First-principles data

ordered Si<sub>0.5</sub>Ge<sub>2.5</sub>N<sub>4</sub> in Pm, monoclinic (shear strain of +2.25% between the [010] and [001] directions) was studied in DFT-HSE06, where its computed minimum direct band gap equals 3.659 eV.
Si4Ge3Sn in Pm (-1.5% biaxial strain in the (100) plane) was studied in DFT-PBE, where its strain-induced change in total energy equals 5.614 meV per atom and its ⟨σ<sub>∥</sub>⟩ (tension positive) equals -2.595 GPa.
ordered Hf<sub>0.25</sub>Zr<sub>0.75</sub>O<sub>2</sub> in P-4m2, tetragonal (+0.8% [110] uniaxial strain) was studied in DFT-r2SCAN, where its computed minimum direct band gap equals 4.659 eV.
MgGeO2 in P3m1 was studied in DFT-PBE (remark: doubtful), where its directional harmonic mean hole mass ⟨1/m<sub>h</sub>*⟩⁻¹ equals 3.784 m_0.
CuInS2 in R-3m was studied in DFT-PBE (remark: doubtful), where its electronic density of states near the Fermi level (within about 0.2 eV) equals 0.374 states/eV per atom.
In the lab, unstrained TiO2 (anatase, I41/amd) shows a band gap of 3.2 eV. anatase (TiO<sub>2</sub>) ((110)-plane biaxial strain: -1%) was studied in DFT-HSE06, where its computed VBM–CBM gap equals 3.53 eV.
Pd9In2Sn in P-3m1 was studied in RPBE (remark: doubtful), where its electronic density of states near the Fermi level (within about 0.4 eV) equals 0.577 states/eV per atom.
Within PBE+D3(BJ), AgBiPCl in Pmn2<sub>1</sub>, orthorhombic (+0.75% [100] uniaxial strain) is found to have a volume of 23.2 Å^3/atom.
Within SevenNet-0 (machine-learned potential), GeSi3 in P3m1 (+2% biaxial strain in the (10-10) plane, other dimensions held) is found to have a lowest ω<sub>opt</sub>(Γ) (< 0 if imaginary) of 115.0 cm⁻¹.
Measurements on unstrained MnCO3 (R-3c) find a volume of 10.29 Å³/atom (295 K, diffraction). Within DFT-r2SCAN, calcite-type manganese(II) carbonate (-1% biaxial strain in the (10-10) plane) is found to have a volume of 10.1 Å^3/atom.
Within DFT-r2SCAN, PtPdTe4 in P21/c (+1.2% uniaxial strain along [001]) is found to have a volume of 24.7 Å^3/atom.
Within RPBE, Li<sub>2</sub>PtZn in P4/mmm, tetragonal (remark: doubtful) is found to have a Fermi velocity averaged over the Fermi surface of 5.113 10⁵ m/s.
Within DFT-PBE, NiMn in P4/mmm (-0.75% uniaxial strain along [001]) (remark: doubtful) is found to have an electronic density of states near the Fermi level (within about 0.4 eV) of 0.924 states/eV per atom.
Cs2Zn3N2S in P6/mmm was studied in DFT-PBE, where its cell length a equals 6.290 angstrom, its unit cell dimension c equals 7.159 angstrom, its mass density equals 3.534 g/cm3 and its ⟨d<sub>NN</sub>⟩ equals 2.484 angstrom.
In experiments on Al2SiO5 (sillimanite, Pnma), the formation enthalpy is -2586.1 kJ/mol (298 K, assessed for consistency with phase equilibria). Al<sub>2</sub>SiO<sub>5</sub> in C2/c, monoclinic was studied in DFT-PBE, where its formation energy equals -2.77 eV per atom.
Within PET-OMat-S (machine-learned potential), Fe<sub>3</sub>CoB<sub>4</sub> in Pm, monoclinic is found to have an arithmetic mean of the Voigt and Reuss shear moduli of 143.9 GPa and a VRH-averaged elastic modulus E of 365.0 GPa.
Within DFT-PBE, Cs<sub>2</sub>PdC<sub>2</sub> in P-3m1, trigonal is found to have a second-order elastic constant C<sub>33</sub> of 191.4 GPa, a second-order elastic constant C<sub>44</sub> of 4.07 GPa and a ν<sub>H</sub> of 0.320.
Mo<sub>4</sub>Te<sub>3</sub> in R-3m, rhombohedral ((0001) in-plane biaxial strain of +1.6%, no out-of-plane cell relaxation) was studied in DFT-PBE, where its ⟨d<sub>NN</sub>⟩ equals 2.674 angstrom, its minimum first-shell distance around Te equals 2.717 angstrom and its longest Te bond length in the first coordination shell equals 3.360 angstrom.
GaAlBi2 in P3m1 was studied in DFT-PBE (remark: doubtful: it includes the strain energy of another functional's geometry), where its formation energy equals 0.06 eV per atom.
Within PET-OMAD-S (machine-learned potential), ordered Cd<sub>0.25</sub>Zn<sub>0.75</sub>O in Amm2, orthorhombic is found to have a volume of 12.8 Å^3/atom.
Within PET-OMAD-S (machine-learned potential), Sc3AlN4 in Cmmm (+1.6% biaxial strain in the (001) plane, other dimensions held) is found to have a lowest ω<sub>opt</sub>(Γ) (< 0 if imaginary) of 137.7 cm⁻¹.
ordered Mg<sub>0.25</sub>Zn<sub>0.75</sub>O in I-42m, tetragonal ((001)-plane biaxial strain: +1.2%) was studied in PET-OMAD-S (machine-learned potential), where its strain-induced change in total energy equals 1.059 meV per atom and its ⟨σ<sub>∥</sub>⟩ (tension positive) equals 1.172 GPa.
Na<sub>2</sub>FeO<sub>3</sub> in Cmc2<sub>1</sub>, orthorhombic ((001) in-plane biaxial strain of +1%, no out-of-plane cell relaxation) was studied in DFT-PBEsol, where its largest on-site spin moment equals 2.617 μB, its strain-induced change in total energy equals 0.931 meV per atom and its ⟨σ<sub>∥</sub>⟩ (tension positive) equals 1.293 GPa.
Within GFN1-xTB (tight binding), Sn<sub>3</sub>Ge<sub>8</sub>Si<sub>3</sub> in Cm, monoclinic (+2.25% [001] uniaxial strain) is found to have a strain-induced change in total energy of 2.706 meV per atom and a uniaxial stress (tension positive) of 1.325 GPa.
Measurements on unstrained ZnS (zincblende, F-43m) find a hole mass of 0.59 m_e (300 K). sphalerite (ZnS) (+1.6% [001] uniaxial strain) was studied in DFT-PBE, where its directional harmonic mean hole mass ⟨1/m<sub>h</sub>*⟩⁻¹ equals 0.365 m_0, its strain-induced change in total energy equals 0.837 meV per atom and its uniaxial stress (tension positive) equals 0.918 GPa.
Within DFT-PBE, YScSb<sub>4</sub> in Amm2, orthorhombic ((100)-plane biaxial strain: -1.2%) is found to have a volume of 25.9 Å^3/atom.
When unstrained BaPbO3 (Imma) is measured, the volume is 15.44 Å³/atom (diffraction). orthorhombic perovskite BaPbO<sub>3</sub> (-1% [100] uniaxial strain) was studied in DFT (LDA), where its volume equals 15.4 Å^3/atom.
In the lab, unstrained KCrS2 (R-3m) shows an ordered moment of 3.04 μB (for Cr, powder neutron diffraction). O3-KCrS<sub>2</sub> ((0001)-plane biaxial strain: -2.4%) was studied in DFT (LDA), where its largest on-site spin moment equals 2.873 μB.
Within PET-MAD-S 1.6 (machine-learned potential), TaNbO5 in Pmn21 is found to have a volume of 13.9 Å^3/atom.
Within DFT-PBE, ordered Hg<sub>0.4</sub>Zn<sub>0.6</sub>S<sub>0.8</sub>Se<sub>0.2</sub> in Imm2, orthorhombic (shear strain of +4.5% between the [100] and [010] directions) is found to have a directional harmonic mean hole mass ⟨1/m<sub>h</sub>*⟩⁻¹ of 0.147 m_0, a strain-induced change in total energy of 2.098 meV per atom and a tangential stress of 0.635 GPa.
Within DFT-r2SCAN, GaAl3N4 in P-43m (+5.4% shear strain between [001] and [110]) is found to have a lowest ω<sub>opt</sub>(Γ) (< 0 if imaginary) of 248.0 cm⁻¹.
Within PET-OMat-S (machine-learned potential), Ru<sub>2</sub>Pd<sub>3</sub>Si<sub>10</sub> in I4/mmm, tetragonal is found to have a formation energy of -0.26 eV per atom.